Q: What does DFT (r2SCAN) give for CrSbF6 [R-3] (on the lattice of MoSbF6)?
A: The lowest Γ-point phonon frequency excluding acoustic modes (imaginary reported as negative) is 86.15 cm-1.

Task: estimate the DFT (r2SCAN) result for HgMg3Se3Te [P3m1] (+2.4% biaxial strain in the (11-20) plane, other dimensions held) (remark: without LO-TO splitting).
Answer: highest phonon wavenumber at q = 0 (without LO–TO splitting) 280 cm-1

Task: estimate the r2SCAN+D3(BJ) result for 2H-WSe2 [P63/mmc].
Answer: lowest Γ-point phonon frequency excluding acoustic modes (imaginary reported as negative) 22.44 cm-1

Task: estimate the DFT-PBEsol result for antifluorite Na2O.
Answer: cell volume per atom 14 Å³ per atom
Experimentally, Na2O (Fm-3m) has a volume of 14.25 Å³/atom (diffraction).